Computed values

Compound; Symmetry; Case; Theory; Remark; Result; measured
tetragonal MoSn2; I4/mcm, #140; -; HSEsol+SOC; -; calculated bandgap energy 0.00 eV; -
orthorhombic In3GaS4; Cmcm, #63; -; LDA; doubtful: it relaxed to a cell whose proportions differ from the given one's by over 8%; calculated bandgap energy 0.06 eV; -
trigonal AlInW2O8; P-3m1, #164; -; r2SCAN; -; V/N 16.4 Å³ per atom; -
Ti3VC2Si2; P3m1; -; MACE-MPA-0 (machine-learned potential); without LO-TO splitting; maximum zone-center phonon frequency (no LO-TO splitting) 581 cm^-1; -
tetragonal GaBN2; P-4m2, #115; -; r2SCAN; doubtful: two programs disagree under PBEsol; "Tr(κL)/3 at room temperature 80.02 W/m-K; κph ∥ c at room temperature 68.46 W/m-K"; -
wurtzite BeO; P63mc; -2% biaxial strain in the (10-10) plane; PBEsol; without LO-TO splitting; maximum zone-center phonon frequency (no LO-TO splitting) 892 cm^-1; unstrained BeO (bromellite, P63mc): highest zone-centre phonon = 1097 cm⁻¹ (Raman)
NiPtF6; R-3; +1.5% biaxial strain in the (10-10) plane; HSE06; -; "lattice constant c 13.82 Å; density ρ 5.969 g/cc; average nearest-neighbor distance 1.944 Å; shortest Pt–X distance (X in the first shell) 1.934 Å; longest Pt–neighbour distance in the first coordination sphere 1.936 Å; strain along the (10-10) plane normal -1.102 %"; "unstrained NiPtF6 (LiSbF6 type, R-3): density = 6.35 g/cm³ (powder); unstrained NiPtF6 (R-3): a = 4.93, c = 13.68 Å (diffraction)"
monoclinic MoTiSiGe3; C2, #5; -; BEEF-vdW; -; E_f -0.24 eV per atom; -
LiSnBr3; P21/m; +1.12% shear strain between [100] and [010]; PBEsol; -; "lowest q = 0 optical phonon frequency ν_opt (minus sign if imaginary) 24.11 cm^-1; mean clamped-ion dielectric constant 4.259; mean long-wavelength refractive index 2.064"; -
monoclinic Na2AcYTe3S; Pm, #6; -; r2SCAN; -; "mean clamped-ion dielectric constant 5.680; mean long-wavelength refractive index 2.383"; -
triclinic NaAgHgSiSeTe3; P1, #1; -; PBEsol; -; E_f -0.25 eV per atom; -
orthorhombic In2Ga2AlP5; Imm2, #44; -; PBEsol; without LO-TO splitting; maximum zone-center phonon frequency (no LO-TO splitting) 427 cm^-1; -
orthorhombic ZrIrCu; Cmcm, #63; -; PET-OMAD-S (machine-learned potential); -; V/N 16.0 Å³ per atom; -
monoclinic Cs2InGaSe4; C2, #5; -; HSE06; -; me* 0.29 m_e; -
chalcopyrite zinc germanium arsenide; -; uniaxial strain ε = -3% along [100]; r2SCAN; -; V/N 22.3 Å³ per atom; unstrained ZnGeAs2 (I-42d): volume = 22.40 Å³/atom (diffraction)
rhombohedral Se4O9; R-3, #148; -; r²SCAN+D3(BJ); -; V/N 12.6 Å³ per atom; -
BaSrIr4Ge4; Cmmm; on the lattice of SrCaIr4Ge4; PBEsol; -; lowest q = 0 optical phonon frequency ν_opt (minus sign if imaginary) 87.76 cm^-1; -
YInV2O8; I-4; -; AM05; doubtful; me* 2.16 m_e; -
Li2TlAsI6; R-3; -1% uniaxial strain along [0001]; r2SCAN; without LO-TO splitting; maximum zone-center phonon frequency (no LO-TO splitting) 235 cm^-1; -
trigonal ZnGeSb; P-3m1, #164; -; HSE06; -; lowest q = 0 optical phonon frequency ν_opt (minus sign if imaginary) 23.41 cm^-1; -
orthorhombic Ni2Te; Cmcm, #63; +0.5% (010) biaxial strain; r2SCAN; -; mean density of states in a window of roughly ±0.2 eV centred on EF 1.067 states/eV per atom; -
tetragonal Al4P3As; I-42m, #121; uniaxial strain ε = +2.4% along [001]; r2SCAN; -; "unit cell dimension a 5.481 Å; lattice constant c 11.31 Å; density ρ 2.697 g/cc; average nearest-neighbor distance 2.388 Å; shortest P–X distance (X in the first shell) 2.377 Å; longest P–neighbour distance in the first coordination sphere 2.385 Å"; -
orthorhombic CoNiAgIr; Pmm2, #25; -; PBEsol; -; V/N 13.2 Å³ per atom; -
Ge7Sn; Cm; -; GFN1-xTB (tight binding); without LO-TO splitting; maximum zone-center phonon frequency (no LO-TO splitting) 242 cm^-1; Ge0.875Sn0.125 (alloy, diamond cubic, biaxially strained, Fd-3m): highest zone-centre phonon = 295 cm⁻¹ (film, 125 K, Raman spectroscopy)